[PBEsol] RbAlPH [P63mc, hexagonal], (0001) biaxial strain, ε = +1.5%: strain energy per atom = 3.157 meV per atom, mean biaxial stress (tension positive) = 1.554 GPa
[PET-OMat-S (machine-learned potential)] SrCu2GeSi [I4mm, tetragonal]: bulk modulus B = 76 GPa
[PBEsol] La2NiP2 (lanthanum nickel phosphide) [I4/mmm, tetragonal], (100) biaxial strain, ε = -1.5%: average DOS within approximately ±0.2 eV of the Fermi level = 0.293 states/eV per atom, strain energy per atom = 4.287 meV per atom, mean biaxial stress (tension positive) = -1.951 GPa
[PBEsol] Cs2KAlCl6 (cesium potassium aluminum chloride) [Fm-3m, cubic]: VRH shear modulus G = 9.86 GPa, Young's modulus E in the Hill approximation = 25.58 GPa, C11 = 45.27 GPa, C12 = 8.81 GPa, C44 = 6.37 GPa
[r2SCAN] rhombohedral GeTe, at a pressure of 1 GPa: volume strain εV = -3.078 %
[mBEEF] Sr2ZrPdO6 (strontium zirconium palladium oxide) [Fm-3m, cubic] (remark: doubtful): direction-averaged hole mass mh (harmonic mean) = 2.298 mₑ
[HSE06] intermetallic IrCo2Al3 [Cmmm, orthorhombic]: formation enthalpy = -0.68 eV/atom
[r2SCAN] Na2MgSnSe4 (sodium magnesium tin selenide) [I-4, tetragonal], at a pressure of 1 GPa: min. optical phonon freq. at Γ (imag. as negative) = 56.88 cm^-1, direction-averaged optical dielectric constant = 4.666, polarization-averaged long-wavelength refractive index = 2.160, ne − no = -0.017
[HSE06] ThSiSe [I4/mmm, tetragonal], shear strain of +4.5% between the [110] and [001] directions: min. optical phonon freq. at Γ (imag. as negative) = -244.4 cm^-1
[PBEsol] LiSbSe2 [R-3m, rhombohedral]: Debye temperature from elastic constants = 262.1 K
[r2SCAN] Ge4SSeTe2 [R3m, rhombohedral], at a pressure of 3 GPa: average volume per atom = 23.2 A^3/atom
[vdW-DF2] Co2AlSi [Fm-3m]: min. optical phonon freq. at Γ (imag. as negative) = 208.3 cm^-1
[PBEsol] SrIn2PbCl6 (strontium indium lead chloride) [R3, rhombohedral]: unit-cell edge length a = 7.709 Å, unit-cell parameter c = 18.99 Å, density = 3.756 g/cc, mean NN distance = 2.906 Å
[DSH] TlCu3S2 (thallium copper sulfide) [P-3m1, trigonal]: calculated Eg (direct) = 2.454 eV
[HSE06] WPtCu [P4/nmm]: bulk modulus B = 225 GPa
[rVV10] CdHgO2 (cadmium mercury oxide) [Pmmn, orthorhombic]: calculated band gap Eg = 0.00 eV
[OFR2] Ca2GaSn [P4/mmm]: average volume per atom = 25.7 A^3/atom
[rMS-RPBEl] ScIr2In [P4/mmm]: average DOS within approximately ±0.2 eV of the Fermi level = 0.197 states/eV per atom, average Fermi velocity = 5.836 10⁵ m/s
[LDA (VWN)] YPtSb (yttrium platinum antimonide) [F-43m, cubic], -2.25% strain along [111], no Poisson relaxation (remark: doubtful: the gap is so narrow that the bands may be crossed or inverted): calculated band gap Eg = 0.14 eV; vs experiment: unstrained YPtSb (F-43m): band gap = 0.16 eV (high-temperature resistivity)
[HISS] In5P3Sb2 [Imm2, orthorhombic]: calculated Eg (direct) = 0.551 eV
[WC] SrCaS2 (strontium calcium sulfide) [P4/mmm, tetragonal], (001) biaxial strain, ε = +3%: strain energy per atom = 16.95 meV per atom, mean biaxial stress (tension positive) = 3.560 GPa
[LDA] SrHOI [P63mc, hexagonal], (0001) biaxial strain, ε = -3%: min. optical phonon freq. at Γ (imag. as negative) = 30.69 cm^-1, direction-averaged optical dielectric constant = 3.893, polarization-averaged long-wavelength refractive index = 1.973, ne − no = -0.032
[PET-OMat-S (machine-learned potential)] Pt4SiP [R-3m]: formation enthalpy = -0.49 eV/atom
[r2SCAN] Zr2Rh2BiSb (zirconium rhodium bismuth antimonide) [P-4m2, tetragonal]: density = 9.321 g/cc, mean NN distance = 2.742 Å, average distance between Sb and its 4 nearest neighbours = 2.726 Å, average distance between Bi and its 4 nearest neighbours = 2.775 Å
[CHGNet 0.3.0 (machine-learned potential)] Mg2CdS3 [Cc]: maximum phonon frequency at Γ (simulation cell) = 255.7 cm^-1, ΔE_mix vs. F-43m CdS and F-43m MgS = 6.992 meV per atom
[PBEsol] BeTe (beryllium telluride) [P42/mnm, tetragonal], at a pressure of 2 GPa: calculated band gap Eg = 1.71 eV; vs experiment: BeTe (F-43m) at ambient pressure: band gap = 2.8 eV
[r2SCAN] anatase TiO2 [I41/amd] (remark: without LO-TO splitting): highest Γ-point phonon frequency = 640 cm^-1; vs experiment: highest zone-centre phonon = 639 cm⁻¹ (anatase, powder, Raman)
[SCAN+rVV10] Rb2VMnF6 [Fm-3m]: average volume per atom = 14.5 A^3/atom
[r2SCAN+SOC] intermetallic Ir3CuAl4 [P4/mmm, tetragonal]: average DOS within approximately ±0.2 eV of the Fermi level = 0.309 states/eV per atom
[PBEsol] K4SeS5 [Cm, monoclinic]: formation enthalpy = -0.83 eV/atom
[SCAN] Co2In3 [P-3m1]: net magnetic moment μ = 0.47 μ_B/atom
[LDA] intermetallic V6CuAu [Pm-3, cubic]: largest single-site spin moment (m_max) = 0.000 μB